Calculated properties

AuLaO2 in P6_3/mmc, hexagonal by hybrid DFT (HSE06) → calculated band gap 3.67 eV
Al6Pt4RhRu in I4/mmm, tetragonal by hybrid DFT (HSE06) → calculated band gap 0.00 eV
Br6Cu2Te in R-3, rhombohedral, -1.2% [1-100] uniaxial strain by optPBE-vdW → calculated band gap 1.15 eV
AlLaZn in Imma, orthorhombic by r2SCAN+SOC → calculated band gap 0.00 eV
TlSbTe2 in R3m by HISS → calculated band gap 0.68 eV
MoW3 in R-3m, rhombohedral by hybrid DFT (HSE06) → calculated band gap 0.00 eV
Mg3BN3 in P63/mmc, +1.6% biaxial strain in the (10-10) plane by mBJ → calculated band gap 2.53 eV
CdAt2 in P42/nmc by HSEsol → calculated band gap 2.02 eV
Ge2O7Ti2 in C2/m, monoclinic by PBEsol+DMFT → calculated band gap 0.00 eV
Ba2LaO6Ru in R-3, rhombohedral, +1% [0001] uniaxial strain by TASK (remark: not the ground state) → calculated band gap 1.33 eV
CoGe2NiSi2 in R-3m, rhombohedral by hybrid DFT (HSE06) → calculated band gap 0.00 eV
NaMgSb in P4/nmm by evGW0@r2SCAN → calculated band gap 1.98 eV
Pd3In in Pmm2, on the lattice of Pd3Ag by hybrid DFT (HSE06) → calculated band gap 0.00 eV
AsCuMn in P4/nmm, tetragonal by hybrid DFT (HSE06) (remark: not the ground state; doubtful: it relaxed to a cell whose proportions differ from the given one's by over 8%) → calculated band gap 0.00 eV
Rh3Ru in Pm-3m, cubic by HISS → calculated band gap 0.00 eV
Au2F8Zn in C2/m, monoclinic by rVV10 → calculated band gap 1.35 eV
Al2CuPdTa2 in C2/m, monoclinic by HSE03 → calculated band gap 0.00 eV
HgO6Ti2Zn in R3, rhombohedral by HSEsol → calculated band gap 3.88 eV
As2Au3CsRb2 in R-3m, rhombohedral by GW (G0W0@r2SCAN) → calculated band gap 1.86 eV
Hf3S8Sr2 in C2/m, monoclinic by DD-r2SCANH → calculated band gap 3.08 eV
As2S6Ti in R3, rhombohedral, biaxially strained by +1.5% in the (0001) plane by rVV10 → calculated band gap 1.24 eV
Cd4MgS3Te2 in I-4m2, tetragonal by WC → calculated band gap 0.80 eV
GaO3Sb in Pcca, orthorhombic by HSEsol+SOC → calculated band gap 2.58 eV
ZnCd3O4 in Pm-3m by hybrid DFT (HSE06) → calculated band gap 0.87 eV; vs expt.: ZnCd3O4 (alloy, Fm-3m): optical gap = 2.8 eV